{"formula": "Pb₂Au₂LiNaTe₄", "sg": "#3", "case": "-3% uniaxial strain along [100]", "xc": "DFT-HSE06", "unit cell dimension a [Å]": 7.563, "cell length b [Å]": 5.031, "c-axis length [Å]": 8.268, "volumetric mass density [g/cm³]": 7.213, "⟨dNN⟩ [Å]": 2.782, "shortest Te nearest-neighbour distance [Å]": 2.584}
{"formula": "IrTi₃Zr₂", "sg": "#166", "xc": "DFT-r2SCAN", "unit cell dimension a [Å]": 5.593, "c-axis length [Å]": 12.17, "volumetric mass density [g/cm³]": 7.829, "⟨dNN⟩ [Å]": 2.733}
{"formula": "MgSc3Co2", "sg": "P4/mmm", "xc": "DFT-r2SCAN", "unit cell dimension a [Å]": 3.177, "volumetric mass density [g/cm³]": 4.172, "⟨dNN⟩ [Å]": 2.777, "mean separation ⟨d⟩ between cobalt and its 8 closest neighbors [Å]": 2.725}
{"formula": "HfPbK₂Te₄", "sg": "#10", "xc": "DFT-HSE06", "unit cell dimension a [Å]": 7.918, "cell length b [Å]": 4.394, "c-axis length [Å]": 8.480, "volumetric mass density [g/cm³]": 5.718, "⟨dNN⟩ [Å]": 3.109, "lattice parameter β (conventional cell) [°]": 106.5}
{"formula": "TiMo2RuN4", "sg": "P-3m1", "xc": "DFT-r2SCAN", "unit cell dimension a [Å]": 2.864, "c-axis length [Å]": 11.11, "volumetric mass density [g/cm³]": 8.353, "⟨dNN⟩ [Å]": 2.142}
{"formula": "InLa₂CaS", "sg": "#123", "xc": "DFT-PBEsol", "unit cell dimension a [Å]": 5.468, "c-axis length [Å]": 5.212, "volumetric mass density [g/cm³]": 4.953, "⟨dNN⟩ [Å]": 2.891}
{"formula": "In₄P₂AsSb", "sg": "#156", "case": "at 1 GPa", "xc": "DFT-r2SCAN", "unit cell dimension a [Å]": 4.289, "c-axis length [Å]": 14.16, "volumetric mass density [g/cm³]": 5.283, "⟨dNN⟩ [Å]": 2.601, "shortest Sb nearest-neighbour distance [Å]": 2.731, "distance from Sb to its farthest first-shell neighbor [Å]": 2.815}
{"formula": "Zn₃CdS₄", "sg": "#38", "case": "-1.6% biaxial strain in the (001) plane", "xc": "DFT-r2SCAN", "unit cell dimension a [Å]": 3.822, "cell length b [Å]": 7.678, "c-axis length [Å]": 11.28, "volumetric mass density [g/cm³]": 4.382, "⟨dNN⟩ [Å]": 2.349, "shortest Cd nearest-neighbour distance [Å]": 2.481}
{"formula": "InClBr2", "sg": "Cm", "xc": "HSE06+D3", "unit cell dimension a [Å]": 6.637, "cell length b [Å]": 11.67, "c-axis length [Å]": 6.750, "volumetric mass density [g/cm³]": 4.151, "⟨dNN⟩ [Å]": 2.610, "lattice parameter β (conventional cell) [°]": 108.4}
{"formula": "hexagonal MgB₂", "xc": "DFT-r2SCAN", "unit cell dimension a [Å]": 3.066, "c-axis length [Å]": 3.519, "volumetric mass density [g/cm³]": 2.662, "⟨dNN⟩ [Å]": 2.012, "shortest Mg nearest-neighbour distance [Å]": 2.496, "distance from Mg to its farthest first-shell neighbor [Å]": 2.496, "observed": "a = 3.083, c = 3.524 Å (295 K, powder XRD), density = 2.62 g/cm³ (theoretical (X-ray) density)"}
{"formula": "HgCd₃Se₄", "sg": "#160", "xc": "DFT-HSE06", "unit cell dimension a [Å]": 4.352, "c-axis length [Å]": 42.60, "volumetric mass density [g/cm³]": 6.087, "⟨dNN⟩ [Å]": 2.663}
{"formula": "TaHfN₂", "sg": "#164", "xc": "DFT-PBEsol", "unit cell dimension a [Å]": 2.980, "c-axis length [Å]": 5.802, "volumetric mass density [g/cm³]": 14.42, "⟨dNN⟩ [Å]": 2.237}
{"formula": "ZnInScSe₃", "sg": "#63", "case": "+1% biaxial strain in the (010) plane", "xc": "DFT-r2SCAN", "unit cell dimension a [Å]": 3.978, "cell length b [Å]": 14.40, "c-axis length [Å]": 10.54, "volumetric mass density [g/cm³]": 5.086, "⟨dNN⟩ [Å]": 2.634, "shortest Se nearest-neighbour distance [Å]": 2.421}
{"formula": "Al₂In₃P₂Sb₃", "sg": "#160", "case": "+1.5% biaxial strain in the (0001) plane", "xc": "DFT-r2SCAN", "unit cell dimension a [Å]": 4.410, "c-axis length [Å]": 52.72, "volumetric mass density [g/cm³]": 4.633, "⟨dNN⟩ [Å]": 2.598, "shortest In nearest-neighbour distance [Å]": 2.565, "distance from In to its farthest first-shell neighbor [Å]": 2.842}
{"formula": "MgPSe₃", "sg": "#148", "xc": "HSE06+D3", "unit cell dimension a [Å]": 6.372, "c-axis length [Å]": 20.65, "volumetric mass density [g/cm³]": 4.010, "⟨dNN⟩ [Å]": 2.294, "mean separation ⟨d⟩ between phosphorus and its 4 closest neighbors [Å]": 2.189, "observed": "a = 6.392, c = 20.146 Å (295 K, powder X-ray diffraction)"}
{"formula": "Zn₂Cd₂Se₃Te", "sg": "#6", "xc": "DFT-HSE06", "unit cell dimension a [Å]": 6.996, "cell length b [Å]": 4.261, "c-axis length [Å]": 7.375, "volumetric mass density [g/cm³]": 5.440, "⟨dNN⟩ [Å]": 2.539, "lattice parameter β (conventional cell) [°]": 90.01}
{"formula": "Cd2Hg2ZnS5", "sg": "R3m", "xc": "DFT-HSE06", "unit cell dimension a [Å]": 4.103, "c-axis length [Å]": 50.52, "volumetric mass density [g/cm³]": 5.761, "⟨dNN⟩ [Å]": 2.491, "shortest S nearest-neighbour distance [Å]": 2.342, "distance from S to its farthest first-shell neighbor [Å]": 2.549}
{"formula": "CdSbP", "sg": "#5", "xc": "DFT-HSE06", "unit cell dimension a [Å]": 4.771, "cell length b [Å]": 11.59, "c-axis length [Å]": 6.266, "volumetric mass density [g/cm³]": 5.451, "⟨dNN⟩ [Å]": 2.464, "lattice parameter β (conventional cell) [°]": 111.1}
{"formula": "Pt₆ZrSi₄", "sg": "#187", "xc": "DFT-r2SCAN", "unit cell dimension a [Å]": 7.177, "c-axis length [Å]": 3.768, "volumetric mass density [g/cm³]": 13.58, "⟨dNN⟩ [Å]": 2.447}
{"formula": "Ti₆GeSi₂", "sg": "#189", "xc": "DFT-PBEsol", "unit cell dimension a [Å]": 6.862, "c-axis length [Å]": 3.422, "volumetric mass density [g/cm³]": 4.949, "⟨dNN⟩ [Å]": 2.576}
{"formula": "ScCuS2", "sg": "P3m1", "xc": "DFT-r2SCAN", "unit cell dimension a [Å]": 3.734, "c-axis length [Å]": 5.998, "volumetric mass density [g/cm³]": 3.959, "⟨dNN⟩ [Å]": 2.344, "observed": "a = 3.733, c = 6.098 Å (diffraction)"}
{"formula": "RuSrTeO₆", "sg": "#149", "xc": "DFT-HSE06", "unit cell dimension a [Å]": 5.219, "c-axis length [Å]": 5.381, "volumetric mass density [g/cm³]": 5.394, "⟨dNN⟩ [Å]": 2.005, "shortest Sr nearest-neighbour distance [Å]": 2.554, "distance from Sr to its farthest first-shell neighbor [Å]": 2.554}
{"formula": "AgBSe₂", "sg": "#9", "xc": "DFT-r2SCAN", "unit cell dimension a [Å]": 4.511, "cell length b [Å]": 14.97, "c-axis length [Å]": 5.925, "volumetric mass density [g/cm³]": 4.927, "⟨dNN⟩ [Å]": 2.108, "lattice parameter β (conventional cell) [°]": 111.3}
{"formula": "SrS", "sg": "#160", "xc": "DFT-r2SCAN", "unit cell dimension a [Å]": 4.190, "c-axis length [Å]": 21.96, "volumetric mass density [g/cm³]": 3.572, "⟨dNN⟩ [Å]": 3.016, "observed": "SrS (cubic, Fm-3m): density = 3.67 g/cm³ (theoretical density)"}
{"formula": "Zr2SSe2Te", "sg": "Pm", "xc": "r2SCAN+D3(BJ)", "unit cell dimension a [Å]": 6.395, "cell length b [Å]": 3.806, "c-axis length [Å]": 6.582, "volumetric mass density [g/cm³]": 5.184, "⟨dNN⟩ [Å]": 2.657, "lattice parameter β (conventional cell) [°]": 90.75}
{"formula": "TiSi₃C₄", "sg": "#160", "case": "at 4 GPa", "xc": "DFT-r2SCAN", "unit cell dimension a [Å]": 3.108, "c-axis length [Å]": 30.99, "volumetric mass density [g/cm³]": 3.461, "⟨dNN⟩ [Å]": 1.892, "shortest Ti nearest-neighbour distance [Å]": 1.972, "distance from Ti to its farthest first-shell neighbor [Å]": 2.065}
{"formula": "Zn₃MgNa₂Rb₂As₄", "sg": "#42", "xc": "DFT-HSE06", "unit cell dimension a [Å]": 8.552, "cell length b [Å]": 8.621, "c-axis length [Å]": 16.64, "volumetric mass density [g/cm³]": 3.991, "⟨dNN⟩ [Å]": 2.810, "shortest Na nearest-neighbour distance [Å]": 3.054}
{"formula": "CrAs2", "sg": "C2/m", "case": "+3% uniaxial strain along [001]", "xc": "DFT-r2SCAN", "unit cell dimension a [Å]": 8.891, "cell length b [Å]": 3.173, "c-axis length [Å]": 7.620, "volumetric mass density [g/cm³]": 7.268, "⟨dNN⟩ [Å]": 2.457, "shortest Cr nearest-neighbour distance [Å]": 2.449}
{"formula": "Y₂CN₂O₂", "sg": "#194", "xc": "DFT-r2SCAN", "unit cell dimension a [Å]": 3.707, "c-axis length [Å]": 16.37, "volumetric mass density [g/cm³]": 4.259, "⟨dNN⟩ [Å]": 1.797, "shortest O nearest-neighbour distance [Å]": 2.225, "distance from O to its farthest first-shell neighbor [Å]": 2.296}
{"formula": "In6GaPAs6", "sg": "R3m", "xc": "DFT-r2SCAN", "unit cell dimension a [Å]": 4.256, "c-axis length [Å]": 73.14, "volumetric mass density [g/cm³]": 5.381, "⟨dNN⟩ [Å]": 2.589}
{"formula": "Cr3Ir", "sg": "Pm-3n", "xc": "DFT-r2SCAN", "unit cell dimension a [Å]": 4.611, "volumetric mass density [g/cm³]": 11.79, "⟨dNN⟩ [Å]": 2.374, "observed": "a = 4.668 Å (A15)"}
{"formula": "IrRhPt10", "sg": "I4/mmm", "xc": "DFT-r2SCAN", "unit cell dimension a [Å]": 3.917, "c-axis length [Å]": 23.57, "volumetric mass density [g/cm³]": 20.63, "⟨dNN⟩ [Å]": 2.745, "shortest Rh nearest-neighbour distance [Å]": 2.720, "distance from Rh to its farthest first-shell neighbor [Å]": 2.770}